Simulation summary

| crystal | space group | case | experimental value | method | remark | result |
|---|---|---|---|---|---|---|
| GeC (germanium carbide) | C2, no. 5 | Ga atom occupying a Ge lattice site (site 1 of 3), on 1 of 15 sublattice sites | - | GGA-PBE | - | lattice constant a 4.203 Å; lattice constant b 20.61 Å; lattice constant c 2.718 Å; mean distance from the doped site to its 2 nearest neighbours 2.020 Å; change in volume per atom -0.644 % |
| CsEuSi4 | Pmmm, no. 47 | In atom occupying a Si lattice site (8-fold site), on 1 of 16 sublattice sites | - | GGA-PBEsol | - | lattice constant a 3.929 Å; lattice constant b 4.245 Å; lattice constant c 9.687 Å; mean distance from the doped site to its 2 nearest neighbours 2.616 Å; change in volume per atom 1.998 % |
| ordered Ga0.25Al0.75P0.25Sb0.5As0.25 | Pm, no. 6 | Ge atom occupying a Sb lattice site (next to 4 Al), on 1 of 8 sublattice sites | - | r²SCAN | - | lattice constant a 6.810 Å; lattice constant b 4.075 Å; lattice constant c 7.161 Å; mean distance from the doped site to its 4 nearest neighbours 2.470 Å; change in volume per atom -1.447 % |
| ordered Sn0.25Ge0.75 | P-6m2, no. 187 | Bi atom occupying a Sn lattice site, doped with 12.5% bismuth | - | r²SCAN | - | lattice constant a 4.194 Å; lattice constant c 13.73 Å; mean distance from the doped site to its 4 nearest neighbours 2.783 Å; change in volume per atom 1.282 % |
| TiSi2-type titanium digermanide | - | - | a = 8.611, b = 5.031, c = 8.789 Å (powder XRD, on the paper's own axes), density = 6.69 g/cm³ (TiSi2 type, X-ray) | LDA | - | lattice constant a 4.949 Å; lattice constant b 8.452 Å; lattice constant c 8.651 Å; density 7.090 g/cm³; mean distance to the nearest neighbour 2.585 Å; shortest distance between two atoms 2.585 Å |
| Co3Ni3Sn4S4 | Cm, no. 8 | - | - | GGA-PBEsol | - | lattice constant a 9.216 Å; lattice constant b 5.323 Å; lattice constant c 9.279 Å; density 7.406 g/cm³; mean distance to the nearest neighbour 2.289 Å; β of the conventional cell 109.7 ° |
| ScInN2 | P4/mmm | - | - | GGA-PBE | - | lattice constant a 3.252 Å; lattice constant c 4.655 Å; density 6.334 g/cm³; mean distance to the nearest neighbour 2.299 Å; shortest distance between two atoms 2.299 Å |
| tetragonal lead(II) titanate | P4mm, no. 99 | - | a = 3.902, c = 4.143 Å (tetragonal perovskite) | GGA-PBEsol | - | lattice constant a 3.860 Å |
| AgFeMo2O8 | P2, no. 3 | - | - | GGA-PBE | not the ground state | lattice constant a 4.849 Å; lattice constant b 6.008 Å; lattice constant c 5.023 Å |
| Nb2CSn MAX phase | - | - | a = 3.243, c = 13.774 Å (293 K, powder XRD) | GGA-PBEsol | - | lattice constant a 3.227 Å; lattice constant c 13.73 Å |
| BaMg2Bi2 | P-3m1, no. 164 | Te atom occupying a Bi lattice site, on 1 of 12 sublattice sites | - | r²SCAN | - | lattice constant a 4.887 Å; lattice constant c 8.270 Å; mean distance from the doped site to its 4 nearest neighbours 3.007 Å; change in volume per atom 0.129 % |
| InGaAlN3 | P3m1 | - | - | GGA-PBEsol | - | lattice constant a 3.260 Å; lattice constant c 8.065 Å |
| ordered In0.5Al0.5N | P3m1, no. 156 | - | - | r²SCAN | - | lattice constant a 3.309 Å; lattice constant c 5.456 Å |
| SiC (carborundum) | I-4m2, no. 119 | N atom occupying a C lattice site, doped at 1 in 27, biaxially strained by +1% in the (001) plane | - | GGA-PBEsol | - | lattice constant a 3.113 Å; lattice constant c 4.311 Å; mean distance from the doped site to its 4 nearest neighbours 1.922 Å; change in volume per atom -0.382 % |
| ordered InP0.5As0.5 | I-42d, no. 122 | - | - | GGA-PBE | - | lattice constant a 6.074 Å; lattice constant c 12.13 Å; density 4.979 g/cm³; mean distance to the nearest neighbour 2.610 Å; shortest distance between two atoms 2.590 Å |
| NiAsP | Pca21, no. 29 | - | - | GGA-PBEsol | - | lattice constant a 5.551 Å; lattice constant b 5.555 Å; lattice constant c 5.552 Å; density 6.386 g/cm³; mean distance to the nearest neighbour 2.273 Å; mean distance from As to its 4 nearest neighbours 2.360 Å |
| SnGe3Si8 | P3m1, no. 156 | Al atom occupying a Si lattice site (site 4 of 8), on 1 of 24 sublattice sites | - | GGA-PBE | - | lattice constant a 3.994 Å; lattice constant c 19.59 Å; mean distance from the doped site to its 4 nearest neighbours 2.462 Å; change in volume per atom 0.610 % |
| ordered Cd0.5Hg0.5Te | - | (11-20) thin film, t_film ≈ 9 Å, surface ∥ parent {110}_cubic | - | GGA-PBEsol | - | lattice constant a 7.958 Å; lattice constant b 7.973 Å; mean distance to the nearest neighbour 2.770 Å; height between the outermost atoms 7.472 Å |
| Sb2Te3 (diantimony tritelluride) | - | isolated sheet | - | LDA | - | lattice constant a 4.194 Å; lattice constant b 10.36 Å; mean distance to the nearest neighbour 2.895 Å; height between the outermost atoms 6.440 Å; mean distance from Te to its 3 nearest neighbours 2.977 Å |
| α-germanium(II) telluride | - | - | a = 4.162, c = 10.672 Å (polycrystal, 295 K, XRD), density = 6.2 g/cm³ (approximate) | GGA-PBE | - | lattice constant a 4.226 Å; density 5.903 g/cm³; mean distance to the nearest neighbour 2.851 Å; shortest distance between two atoms 2.851 Å |
| KNa4CuSb2 | R-3m, no. 166 | - | - | GGA-PBEsol | - | lattice constant a 5.338 Å; lattice constant c 27.14 Å |
| Ac3In | P63/mmc, no. 194 | - | - | r²SCAN | - | lattice constant a 7.726 Å; lattice constant c 5.959 Å |
| B1 magnesium monoxide | - | - | a = 4.21 Å (powder, X-ray diffraction), density = 3.581 g/cm³ | GGA-PBE | - | lattice constant a 4.254 Å; density 3.477 g/cm³; mean distance to the nearest neighbour 2.127 Å; mean distance from Mg to its 6 nearest neighbours 2.127 Å |
| zinc blende indium monoarsenide | F-43m, no. 216 | - | a = 6.04 Å (zincblende, 293 K) | r²SCAN | - | lattice constant a 6.109 Å |